DFT results

formula	symmetry	case	method	remark	result	measured
Zr3Be2C4	R-3m	-	r2SCAN+rVV10	-	width of the hyperbolic energy window 0.00 eV; metric chroma (C*) 3; lightness L* 67; a* 1; color coordinate b* 2; plasma energy (minimum over polarisation directions) 2.89 eV	-
α-BeI<sub>2</sub>	-	-	r2SCAN+rVV10	-	averaged effective mass of the heavier carrier type (electron or hole) 1.96 m_0; mean effective mass ratio max(m<sub>e</sub>*, m<sub>h</sub>*)/min(m<sub>e</sub>*, m<sub>h</sub>*) 2.19	-
Li2WO4	Pnma	-	r2SCAN	-	heat of formation -2.34 eV per atom	Li2WO4 (trigonal, R-3): formation enthalpy -1604 kJ/mol, or -2.375 eV/atom
BiAgGe<sub>3</sub>Te<sub>5</sub>	#160	-	r2SCAN+rVV10	-	net magnetization 0.00 μB per atom	-
Zn2NCl	I-42d	-	r2SCAN+rVV10	-	volume per atom 16.2 A^3/atom	-
AlCdCl<sub>4</sub>	#2	-	r2SCAN+D4	-	volume per atom 27.5 A^3/atom	-
LaCs<sub>3</sub>I<sub>4</sub>Br<sub>2</sub>	#81	-	r2SCAN+rVV10	without LO-TO splitting	highest-frequency Γ mode without LO–TO splitting 160 1/cm	-
ThAcPTe	#160	-	r2SCAN	-	net magnetization 0.00 μB per atom	-
K3TlF4	I4/mmm	-	r2SCAN	-	hole effective mass in the heaviest direction 19.24 m_0; energy separation to the next band at the valence band maximum 2.43 eV; minimum energy separation to the next conduction band for states near the CBM 0.52 eV; smallest separation ΔE<sub>min</sub> to the next band for near-edge hole states 2.33 eV; averaged effective mass of the heavier carrier type (electron or hole) 0.93 m_0; mean effective mass ratio max(m<sub>e</sub>*, m<sub>h</sub>*)/min(m<sub>e</sub>*, m<sub>h</sub>*) 1.16	-
Lu<sub>2</sub>OBrCl<sub>5</sub>	#8	no spin	rev-vdW-DF2	-	heat of formation -2.10 eV per atom	-
Ga<sub>5</sub>Sm<sub>3</sub>SiO<sub>14</sub>	#143	element: Sm	r2SCAN, harmonic	-	lowest optical phonon frequency ω<sub>opt</sub>(Γ) in r2SCAN (< 0 if imaginary) 83 1/cm; maximum Γ-point phonon frequency ω<sub>max</sub> (r²SCAN, no non-analytic term correction) 963 1/cm; lowest cell-doubling phonon frequency (r2SCAN, negative if imaginary) 29 1/cm; most negative vibrational frequency with the r2SCAN meta-GGA (0 if all frequencies are real) 0 1/cm; highest r2SCAN phonon frequency 996 1/cm; average phonon frequency (r2SCAN) 376 1/cm	-
half-Heusler BiRhZr	-	-	r2SCAN+D4	-	ρ<sub>calc</sub> 10.26 g/cc; decomposition energy ΔE<sub>d</sub> (compound minus competing phases) -231 meV per atom	-
TiIn<sub>2</sub>OF<sub>4</sub>	#62	-	r2SCAN+rVV10	-	theoretical Kane energy at the minimum direct band gap 0.06 eV	-
MgGeO<sub>3</sub>	#155	-	DD-r2SCANH with spin-orbit coupling	-	theoretical band gap 6.48 eV	MgGeO3 (Pbca): optical gap 5.68 eV (polycrystal, 295 K, diffuse reflectance)
ordered Cd<sub>0.5</sub>Zn<sub>0.5</sub>SiAs<sub>2</sub>	#82	-	a calculation of effective masses (r2SCAN on HSE06's structure, without spin-orbit coupling)	-	magnitude of the exchange splitting of the valence band edge 0.00 eV; larger of mean m<sub>e</sub>* and mean m<sub>h</sub>* at the r²SCAN level 0.41 m_0	-
CsRhPt3P2	P4/nmm	-	r2SCAN	-	ρ<sub>calc</sub> 10.24 g/cc; decomposition energy ΔE<sub>d</sub> (compound minus competing phases) 35 meV per atom; cohesion energy 4.88 eV per atom; density of states at the Fermi level 0.27 per eV per atom	-
La<sub>2</sub>CaS<sub>4</sub>	#122	-	HSE06	-	theoretical direct band gap 3.10 eV	La2CaS4 (Th3P4 type, I-43d): band gap 2.7 eV (powder)
Re<sub>3</sub>B	#12	-	r2SCAN	-	volume per atom 12.3 A^3/atom	Re3B (Cmcm): volume 12.21 Å³/atom (diffraction)
Ce3N4	R-3m	temperature: 300	Boltzmann equation in PET-OMat, on a structure that the potential relaxed and DFT didn't	-	mean LTC at room temperature (phonon Boltzmann equation, machine-learned force field) 4.28 W/(m·K); lattice thermal conductivity along the most conductive direction at room temperature from the Boltzmann transport equation with a machine-learned potential 4.62 W/(m·K); phonon thermal conductivity κ<sub>ph</sub> in the direction where it is lowest, from the Boltzmann equation with an ML potential at room temperature 3.59 W/(m·K); MLIP-based Boltzmann-transport lattice thermal conductivity anisotropy (highest/lowest direction) at room temperature 1.29; Tr(κ<sub>L</sub>)/3 of the isotope-pure crystal at room temperature from the phonon Boltzmann equation with an ML interatomic potential 4.28 W/(m·K); mean frequency-normalised phonon linewidth at room temperature from MLIP-based Boltzmann transport 4.3 %	-
AlSbSe<sub>3</sub>	#36	-	r2SCAN+rVV10	-	net magnetization 0.00 μB per atom	-
Mg<sub>2</sub>GeO<sub>4</sub>	#62	-	r2SCAN+rVV10	-	ρ<sub>calc</sub> 4.08 g/cc; decomposition energy ΔE<sub>d</sub> (compound minus competing phases) 26 meV per atom; cohesion energy 5.33 eV per atom	density 4.029 g/cm³ (olivine, single crystal, 298 K)
Ti5Al2C3	R-3m	-	r2SCAN	-	room-temperature resistivity 15.8 μΩ·cm	-
NbMg<sub>2</sub>BO<sub>6</sub>	#62	-	r2SCAN	-	volume per atom 9.9 A^3/atom	-
GeOsSe	#14	-	r2SCAN+rVV10	-	volume per atom 17.3 A^3/atom	-